GW (G₀W₀@PBE) gives CO2 in C2/c a calculated band gap of 9.9 eV. DFT (r2SCAN) gives orthorhombic CoPdNiSi6 in Imm2 (ε_[010] = +0.8%, uniaxial) a longest center-to-vertex distance in the Ni coordination polyhedron of 2.353 Å and an average transverse strain of -0.318 %. DFT (PBE) predicts that rhombohedral bismuth monotelluride in R-3m (ε_biax = +0.75% in the (0001) plane) has an electronic density of states near the Fermi level (within about 0.2 eV) of 0.625 states/eV per atom. PET-OMat-S (machine-learned potential) gives trigonal Hg2SSe in P3m1 an atomic volume of 29 A^3/atom. hybrid DFT (HSE06) gives tetragonal stannic oxide in P4_2/mnm (with the lattice vectors of TiO2) a calculated band gap of 5.3 eV. Experiment gives unstrained SnO2 (tetragonal) a band gap of 3.6 eV (bulk value). DFT (PBEsol) gives monoclinic PdPtGeSi in Pm (ε_biax = -2% in the (001) plane) an electronic density of states near the Fermi level (within about 0.2 eV) of 0.257 states/eV per atom, an energy relative to the unstrained structure of 9.746 meV per atom and an average in-plane stress (tensile positive) of -5.003 GPa. PBE+U gives orthorhombic ScIn2Fe3O9 in Cmc2_1 a maximum site-projected spin moment of 4.260 μB. DFT (PBEsol) predicts that rhombohedral TaNb2VC3 in R3m has an electronic density of states near the Fermi level (within about 0.2 eV) of 0.470 states/eV per atom. DFT (PBEsol) gives cubic CoCuIr4O8 in F-43m a ΔEf of -0.5 eV atom⁻¹. DFT (PBEsol) gives hexagonal titanium diboride (ε_biax = -2% in the (11-20) plane) an electronic density of states near the Fermi level (within about 0.2 eV) of 0.115 states/eV per atom, an energy relative to the unstrained structure of 14.68 meV per atom and an average in-plane stress (tensile positive) of -14.42 GPa. GW (G₀W₀@PBE) gives 1T-HfSe2 in P-3m1 a calculated minimum direct band gap of 2.237 eV. When it is measured, the smallest direct gap is 2.02 eV (1T, reflectivity). MACE-MPA-0 (machine-learned potential) predicts that trigonal Mg3Co5O8 in P3m1 (remark: not the ground state) has a lowest zone-center optical phonon frequency (negative if imaginary) of 50.26 cm^-1. DFT (PBE) gives cubic SrTiO3 in Pm-3m (+1.5% biaxial strain in the (001) plane) a lowest zone-center optical phonon frequency (negative if imaginary) of -209.1 cm^-1 and a ⟨ε∞⟩ of 6.333. When unstrained SrTiO3 (perovskite, Pm-3m) is measured, the electronic permittivity is 5.2. DFT (PBEsol) gives MnFe3 in Pm-3m (+1.5% biaxial strain in the (001) plane, other dimensions held) (remark: doubtful) an electronic density of states near the Fermi level (within about 0.2 eV) of 1.658 states/eV per atom, a mean carrier speed at the Fermi energy of 2.729 10⁵ m/s, an energy relative to the unstrained structure of 9.353 meV per atom and an average in-plane stress (tensile positive) of 9.662 GPa. DFT (PBEsol) gives monoclinic Cd2Hg2STe3 in Pm a minimum first-shell coordination distance d_min of Hg of 2.572 Å and a longest center-to-vertex distance in the Hg coordination polyhedron of 2.840 Å. DFT (r2SCAN) predicts that tetragonal SBT in I4/mmm (at a pressure of 6 GPa) has a unit cell dimension a of 3.883 Å, a unit cell dimension c of 24.00 Å, a D_calc of 9.281 g/cm^3, a mean distance to the closest neighbouring atom of 2.090 Å, a minimum first-shell coordination distance d_min of Bi of 2.285 Å and a longest center-to-vertex distance in the Bi coordination polyhedron of 2.285 Å. Measurements on SrBi2Ta2O9 (Cmc21) at ambient pressure find a density of 8.801 g/cm³ (from XRD lattice parameters). Measurements on SrBi2Ta2O9 (I4/mmm) at ambient pressure find a = 3.927, c = 25.142 Å (diffraction).